First-principles data

OsO2 (osmium dioxide) (P4_2/mnm) was studied in DFT-PBE, where its average volume per atom equals 10.9 A^3/atom. In experiments on it, the volume is 10.75 Å³/atom (diffraction).
Within DFT-r2SCAN, IrFe (Pm-3m) is found to have an E_f of -0.20 eV/atom.
Within DFT-r2SCAN, ReCaB4 (Cmmm) is found to have an average volume per atom of 10.3 A^3/atom.
MgMoO4 (magnesium molybdate) (Cmcm) was studied in DFT-r2SCAN, where its magnetization M equals 0.00 μB/atom.
Cs2CdI4 (cesium tetraiodocadmate) (P2_1/m) was studied in DFT-PBE, where its calculated bandgap energy equals 2.91 eV.
Ca2N (dicalcium nitride) (R-3m) was studied in rev-vdW-DF2, where its average volume per atom equals 23.3 A^3/atom. When it is measured, the volume is 24.02 Å³/atom (298 K, diffraction).
SrBaAt4 (Pm) was studied in DFT-r2SCAN, where its density ρ equals 5.90 g cm⁻³ and its energy relative to the most stable decomposition products equals 16 meV/atom.
Th(PO2F2)(PO4) (P21/c) was studied in r2SCAN+rVV10, where its magnetization M equals 0.00 μB/atom.